{"formula": "NiTa2O6", "sg": "P42/mnm", "case": "Zn substituting for Ta, 1 in 8", "xc": "HSE06", "remark": "doubtful", "calculated maximum bandgap in the neighbourhood of the Fermi energy [eV]": 0.602}
{"formula": "ZrBr2I2", "sg": "C2/c", "case": "Br_i^{0}, supercell size: 30 atoms", "xc": "HSE06+D3(BJ)", "calculated maximum bandgap in the neighbourhood of the Fermi energy [eV]": 1.550, "calculated electronic gap between occupied and empty levels [eV]": 1.172, "net spin magnetization integrated over the cell [Bohr magnetons]": 1, "maximum local spin moment [Bohr magnetons]": 0.361}
{"formula": "MgK2Cl2I2", "sg": "I4/mmm", "case": "V_K^{0}, supercell size: 35 atoms", "xc": "r²SCAN+D4", "calculated maximum bandgap in the neighbourhood of the Fermi energy [eV]": 4.365, "calculated electronic gap between occupied and empty levels [eV]": 0.000}
{"formula": "ordered Hg0.6Zn0.4Se", "sg": "Cm", "case": "Hg_Se^{0} (site 4 of 5), supercell size: 30 atoms", "xc": "HSEsol", "calculated maximum bandgap in the neighbourhood of the Fermi energy [eV]": 0.303, "calculated electronic gap between occupied and empty levels [eV]": 0.294}
{"formula": "GaIn2P3", "sg": "Pmm2", "case": "As_P (site 4 of 4), 1 of 12 replaced", "xc": "DSH", "calculated maximum bandgap in the neighbourhood of the Fermi energy [eV]": 1.498, "calculated electronic gap between occupied and empty levels [eV]": 1.498}
{"formula": "Ge2SeTe", "sg": "R3m", "xc": "r2SCAN", "calculated maximum bandgap in the neighbourhood of the Fermi energy [eV]": 0.608, "calculated electronic gap between occupied and empty levels [eV]": 0.608}
{"formula": "InSbF6", "sg": "C2/m", "case": "Pb_In, 1 of 4 replaced", "xc": "HSE06", "calculated maximum bandgap in the neighbourhood of the Fermi energy [eV]": 3.508, "calculated electronic gap between occupied and empty levels [eV]": 0.000}
{"formula": "NpLi2Na2O5", "sg": "Cm", "case": "Ag_Na (site 1 of 2), 1 of 8 replaced", "xc": "HSE06", "remark": "doubtful", "calculated maximum bandgap in the neighbourhood of the Fermi energy [eV]": 3.123}
{"formula": "Li2SnGeS4", "sg": "Cm", "case": "Ga substituting for Sn, 1 in 4", "xc": "HSE06", "remark": "doubtful: a hybrid seldom loses a moment, so this one has probably kept a false state from its start", "calculated maximum bandgap in the neighbourhood of the Fermi energy [eV]": 1.314, "calculated electronic gap between occupied and empty levels [eV]": 0.000, "net spin magnetization integrated over the cell [Bohr magnetons]": 0.000, "maximum local spin moment [Bohr magnetons]": 0.000}
{"formula": "orthorhombic perovskite zinc metagermanate", "xc": "SOGGA11", "calculated maximum bandgap in the neighbourhood of the Fermi energy [eV]": 2.277, "calculated electronic gap between occupied and empty levels [eV]": 2.277}
{"formula": "CrLaP2O8", "sg": "P-3", "case": "H_i^{0}, supercell size: 36 atoms", "xc": "PBE0", "calculated maximum bandgap in the neighbourhood of the Fermi energy [eV]": 3.340, "calculated electronic gap between occupied and empty levels [eV]": 3.340, "net spin magnetization integrated over the cell [Bohr magnetons]": 10, "maximum local spin moment [Bohr magnetons]": 3.345}
{"formula": "periclase (magnesium monoxide)", "case": "Ga_Mg, with 12.5% gallium", "xc": "PBEsol", "calculated maximum bandgap in the neighbourhood of the Fermi energy [eV]": 2.796, "calculated electronic gap between occupied and empty levels [eV]": 0.000, "measured": "undoped MgO (Fm-3m): band gap 7.8 eV"}
{"formula": "wolframite-type zinc tungsten oxide", "case": "Au_Zn, 1 of 4 replaced", "xc": "HISS", "remark": "doubtful", "calculated maximum bandgap in the neighbourhood of the Fermi energy [eV]": 2.176}
{"formula": "ilmenite cadmium metastannate", "case": "Ru_Cd, 1 of 8 replaced", "xc": "DD-RSH-CAM", "calculated maximum bandgap in the neighbourhood of the Fermi energy [eV]": 2.369, "calculated electronic gap between occupied and empty levels [eV]": 1.389, "net spin magnetization integrated over the cell [Bohr magnetons]": 0.000, "maximum local spin moment [Bohr magnetons]": 0.000, "measured": "undoped CdSnO3 (ilmenite, R-3): band gap 3.07 eV"}
{"formula": "Mg4SnSiO8", "sg": "C2/m", "xc": "SCAN+rVV10", "calculated maximum bandgap in the neighbourhood of the Fermi energy [eV]": 3.802, "calculated electronic gap between occupied and empty levels [eV]": 3.802}
{"formula": "AuKBr6", "sg": "P-1", "case": "V_K^{0}, supercell size: 32 atoms", "xc": "HSE06", "remark": "doubtful: the run may have ended in a false, metastable or unconverged electronic or spin state", "calculated maximum bandgap in the neighbourhood of the Fermi energy [eV]": 1.532, "calculated electronic gap between occupied and empty levels [eV]": 1.532, "maximum local spin moment [Bohr magnetons]": 0.292}